Computed values

Compound & Symmetry & System & measured & Functional & Remark & Atomic volume [Å³/atom] \\
\hline
platinum & - & - & volume = 15.09 Å³/atom (diffraction) & DFT (PBE) & - & 15.6 \\
K2ZnHgBr6 & P4/mmm & at 4.5 GPa & - & DFT (PBE) & - & 29.0 \\
Na2CoSnO4 & C2/m & -1% biaxial strain in the (001) plane & - & DFT (r2SCAN) & - & 11.2 \\
KLiBrI & R3m & at 1.5 GPa & - & DFT (PBEsol) & - & 28.4 \\
Fe6Co5Ni & Cmmm & +1% isotropic strain within the (001) plane & - & DFT (PBEsol) & - & 11.1 \\
NaHgP & P63mc & - & - & r²SCAN+D3(BJ) & - & 24.8 \\
HfSnO4 & Cmmm & +0.8% isotropic strain within the (100) plane & - & DFT (PBE) & - & 12.8 \\
AlB3N4 & Imm2 & at 1.5 GPa & - & GFN1-xTB (tight binding) & - & 10.3 \\
IrCo2 & P-3m1 & at 20 GPa & - & DFT (PBEsol) & not the ground state & 11.2 \\
Cd5ZnSe6 & C2/m & - & - & DFT (r2SCAN) & - & 22.8 \\
Li6CS & P-6m2 & - & - & DFT (PBE) & - & 12.3 \\
ZrTi3O8 & Immm & +1% biaxial strain in the (001) plane & - & GFN1-xTB (tight binding) & - & 9.9 \\
Sc2O2Te & I4/mmm & - & - & SevenNet-l3i5 (machine-learned potential) & - & 17.2 \\
vacancy-ordered double perovskite rubidium hexabromoplatinate(IV) & - & - & - & DFT (PBEsol) & - & 30.5 \\
SnSiO4 & P-421m & +1.5% isotropic strain within the (001) plane & - & rigid-ion Morse (force field) & - & 10.3 \\
cotunnite hafnium(IV) oxide & - & -1% isotropic strain within the (010) plane & unstrained HfO2 (P21/c): volume = 11.53 Å³/atom (diffraction) & DFT (LDA) & - & 9.4 \\
Mo2CoNiSi2 & R-3m & -0.75% uniaxial strain along [11-20] & - & PET-OMat-S (machine-learned potential) & - & 14.7 \\
CdSnSeTe & P4/mmm & - & - & DFT (PBEsol) & - & 26.4 \\
ThCr2Si2-type BaRh2As2 & - & - & - & PW91 & - & 21.9 \\
rocksalt silver monobromide & - & at 1.5 GPa & AgBr (Fm-3m) at ambient pressure: volume = 24.04 Å³/atom (diffraction) & DFT (r2SCAN) & - & 23.5 \\
layered perovskite distrontium titanate & - & ε_[100] = +2%, uniaxial & unstrained Sr2TiO4 (I4/mmm): volume = 13.58 Å³/atom (diffraction) & DFT (LDA) & - & 13.1 \\
Cr2Se3 & R-3 & +2.25% uniaxial strain along [0001] & unstrained Cr2Se3 (R-3): volume = 19.49 Å³/atom (diffraction) & DFT (PBEsol) & - & 18.6 \\
RhCo2Pt3 & P4/mmm & +1% uniaxial strain along [100] & - & MACE-MPA-0 (machine-learned potential) & - & 14.1 \\
InAuSb2 & P3m1 & - & - & PET-OMat-S (machine-learned potential) & - & 33.1 \\